Computed values

1. ordered CdSnAs₀.₅Sb₁.₅ (C2, No. 5), -2.25% biaxial strain parallel to (100): hybrid DFT (HSE06) calculated band gap 0.19 eV
2. C₁₇H₁₅NO₄ (P1, No. 1), +2% biaxial strain in (001), no Poisson relaxation: rVV10 mean distance to the nearest neighbour 1.132 Å, shortest distance from C to its first shell of neighbours 1.088 Å
3. AgScTe₂ (P3m1, No. 156): DFT (PBEsol) bulk modulus 55 GPa
4. Al₆Se₅S (P3m1, No. 156), external pressure of 1.5 GPa: rev-vdW-DF2 electron effective mass 0.40 m_e
5. Rh₃Pu (Pm-3m, No. 221): MS-B86bl volume 15.3 Å³/atom [experiment: volume 16.11 Å³/atom (diffraction)]
6. Al₃Ru₂ (I4/mmm, No. 139), uniaxially strained by -1.5% along [100]: PBEsol+DMFT calculated band gap 0.00 eV
7. scandium monosilicate (Pnma, No. 62): rigid-ion Morse (force field) volume 12.7 Å³/atom
8. SnPt₈ (I4/mmm, No. 139): GFN1-xTB (tight binding) volume 16.7 Å³/atom
9. cubic barium metatitanate, -1.6% biaxial strain parallel to (001): hybrid DFT (HSE06) calculated smallest direct gap 3.281 eV [experiment: unstrained BaTiO3 (Pm-3m): band gap 3.41 eV (thermal gap from high-temperature equilibrium conductivity (above 600 C), conductivity minimum vs PO2)]
10. AlAg₂ (Immm, No. 71): DFT (PBEsol) volume 16.0 Å³/atom
11. AlNiTi (P6₃/mmc, No. 194), fixed TiPdAl cell: DFT (PBEsol) bulk modulus 93 GPa
12. BiAu₃O₆ (Cmmm, No. 65), fixed Cu₃BiO₆ cell: DFT (r2SCAN) mean distance to the nearest neighbour 1.949 Å, mean distance from the Au site to its first shell of neighbours 1.992 Å
13. Tl₂NiF₆ (P-3m1, No. 164), fixed PdTl₂F₆ cell: hybrid DFT (HSE06) calculated band gap 2.46 eV
14. Cr₃Nb₃Ge₂ (R32, No. 155), fixed V₃Cr₃Ge₂ cell: DFT (r2SCAN) calculated band gap 0.00 eV
15. Ga₂Ti₂Fe (P4/mbm, No. 127), +1.5% biaxial strain parallel to (001): PET-OMat-S (machine-learned potential) volume 15.3 Å³/atom
16. Pb2Sc2O5 (Pbam), at 6 GPa: SevenNet-0 (machine-learned potential) volume 14.5 Å³/atom
17. Na2ZrTeO6 (R-3): MACE-MPA-0 (machine-learned potential) elastic constant C44 45.58 GPa, Poisson's ratio (Hill average) 0.283, longitudinal speed of sound in a polycrystal 6.386 km/s, transverse speed of sound in a polycrystal 3.516 km/s, elastic Debye temperature 502.3 K
18. Ga5Al3P8 (Amm2), -2% uniaxial strain along [001]: DFT (r2SCAN) volume 20.2 Å³/atom
19. wurtzite zinc polonide, +2% biaxial strain parallel to (0001): BLYP volume 36.4 Å³/atom [experiment: unstrained ZnPo (F-43m): volume 31.39 Å³/atom (diffraction)]
20. Al₄RuNiCo₂ (Pmm2, No. 25): DFT (r2SCAN) lowest optical phonon at the zone centre (negative if imaginary) 141.0 cm⁻¹
21. SrNaSb (P6₃/mmc, No. 194), uniaxially strained by -0.5% along [1-100]: DFT (r2SCAN) volume 31.9 Å³/atom
22. VMgF₆ (C2/m, No. 12), -2% biaxial strain parallel to (100): DFT (PBEsol) volume 12.9 Å³/atom
23. Al₂Se₅ (C2/m, No. 12), external pressure of 1.5 GPa: rev-vdW-DF2 hole mass (harmonic mean over directions) 0.750 m_e
24. Pb₂TlKBr₆ (R3, No. 146): PET-OMAD-S (machine-learned potential) elastic constant C44 7.51 GPa, Poisson's ratio (Hill average) 0.377, longitudinal speed of sound in a polycrystal 2.271 km/s, transverse speed of sound in a polycrystal 1.010 km/s, elastic Debye temperature 101.6 K
25. Na2ZnBr2I2 (P1): RS-DDH calculated band gap 5.78 eV
26. Co₂NiTi (P4/mmm, No. 123): SevenNet-l3i5 (machine-learned potential) (remark: doubtful: it relaxed to a cell whose proportions differ from the given one's by over 8%) volume 11.6 Å³/atom
27. Sb4S3Se2Te (P3m1), -0.75% uniaxial strain along [1-100]: HSE06+D3 lattice constant a 3.955 Å, lattice constant c 19.70 Å, density 5.379 g/cm³, mean distance to the nearest neighbour 2.771 Å, shortest distance from S to its first shell of neighbours 2.635 Å, longest distance from S to its first shell of neighbours 2.894 Å
28. CsHgCl3 (Pm-3m), on the lattice of CsPbCl3: DFT (LDA) (remark: without LO-TO splitting) highest zone-center phonon 134 cm-1
29. NiOsY₂Ge₄ (Amm2, No. 38): DFT (PBEsol) (remark: without LO-TO splitting) highest zone-center phonon 301 cm-1
30. Ni₃Co₃Fe (Cm, No. 8): DFT (r2SCAN) magnetic moment 1.48 μB/atom
31. Pb₅MgSe₂Te₄ (P3m1, No. 156): GAM elastic constant C44 9.25 GPa
32. VCu (Pm-3m): PET-OMat-S (machine-learned potential) formation energy 0.30 eV/atom